Simulation summary

PBE gives Zr10Al3Sn3 (P-62m, No. 189) a formation energy of -0.48 eV/atom.
PBEsol gives Sn2SiGeSe8 (Imm2, No. 44) a formation energy of -0.07 eV/atom.
PBEsol gives ZnCdIn4Se8 (C2) a formation energy of -0.54 eV/atom.
PBE predicts that Pb2SnTiO6 (Pm, No. 6) has a formation energy of -1.80 eV/atom.
r2SCAN gives Rb4TiSe4 (P-43m, No. 215) a formation energy of -1.41 eV/atom.
PBEsol gives Ni3PdIn2 (I4mm) a formation energy of -0.13 eV/atom.
LDA gives PdSeS (Pca2_1, No. 29) (remark: doubtful: it includes the strain energy of another functional's geometry) a formation energy of -0.32 eV/atom.
r2SCAN gives GeSi3O8 (R3m) (remark: doubtful: it includes the strain energy of another functional's geometry) a formation energy of -2.68 eV/atom.
PBE gives Zn2PI (P-6m2, No. 187) (remark: doubtful: it includes the strain energy of another functional's geometry) a formation energy of -0.08 eV/atom.
LDA predicts that CaGaAlTe4 (I222, No. 23) (remark: doubtful: it includes the strain energy of another functional's geometry) has a formation energy of -0.68 eV/atom.
PBEsol predicts that Ni2InSn (Fm-3m, No. 225) has a formation energy of -0.12 eV/atom.
SevenNet-0 (machine-learned potential) predicts that Al2PSb (P4/mmm, No. 123) has a formation energy of -0.07 eV/atom.
PBE predicts that tetragonal TaRu (started as P4/mmm) (remark: doubtful: it includes the strain energy of another functional's geometry) has a formation energy of -0.29 eV/atom.
PBEsol predicts that CoPt2Ni (Pmmm) (remark: doubtful: it includes the strain energy of another functional's geometry) has a formation energy of -0.06 eV/atom.
PET-OMat-S (machine-learned potential) gives FeCo3B4 (Pm, No. 6) a formation energy of -0.36 eV/atom.
PBE predicts that In3AlGa2As6 (P31m, No. 157) has a formation energy of -0.28 eV/atom.
PBEsol gives CuZrWO6 (P4_2nm, No. 102) a formation energy of -2.21 eV/atom.
PBE predicts that ZrMn6Ga2Sn4 (P6/mmm, No. 191) has a formation energy of -0.10 eV/atom.
AM05 predicts that MgGeSi2P4 (I-4, No. 82) (remark: doubtful: it includes the strain energy of another functional's geometry) has a formation energy of -0.13 eV/atom.
LDA gives Bi8Se3Te (P3m1, No. 156) a formation energy of -0.15 eV/atom.
PBEsol predicts that Sc2In2YN5 (Imm2) has a formation energy of -1.10 eV/atom.
PBE gives Li2LaIn (Fm-3m, No. 225) a formation energy of -0.33 eV/atom.
MACE-MPA-0+D3(BJ) (machine-learned potential) gives GeSiO4 (P-3m1) a formation energy of -2.28 eV/atom.
optB88-vdW gives CuAg (Pm-3m, No. 221) a formation energy of 0.12 eV/atom.
SCAN predicts that layered hexagonal AlN (P63/mmc) (started as P63/mmc) has a formation energy of -1.60 eV/atom. Experiment gives AlN (P63mc) a formation enthalpy of -318 kJ/mol (298.15 K).
PBEsol+D3 gives AuIn4 (Ccce, No. 68) (remark: doubtful: it includes the strain energy of another functional's geometry) a formation energy of -0.10 eV/atom.
PET-MAD-S 1.6+D3(BJ) (machine-learned potential) gives ScLiF4 (R-3m, No. 166) a formation energy of -3.84 eV/atom.
MACE-MPA-0+D3(BJ) (machine-learned potential) gives BaSrHf2O6 (R3m, No. 160) (remark: doubtful) a formation energy of -3.61 eV/atom.
revTPSS predicts that alpha-CsSb (P2_12_12_1, No. 19) (remark: doubtful: it includes the strain energy of another functional's geometry) has a formation energy of -0.50 eV/atom.
PBEsol predicts that cubic NaNbO3 has a formation energy of -2.59 eV/atom. Experiment gives NaNbO3 (orthorhombic perovskite, Pbcm) a formation enthalpy of -1299 kJ/mol (powder, 298 K, oxide melt solution calorimetry with thermochemical cycle).
PBEsol gives InAl2Sb3 (P3m1, No. 156) (remark: doubtful: differences from other cells or methods may come from unequal k-meshes, smearings or other settings) a formation energy of -0.09 eV/atom.
r2SCAN gives Cd2HgZnSe4 (P3m1, No. 156) a formation energy of -0.62 eV/atom.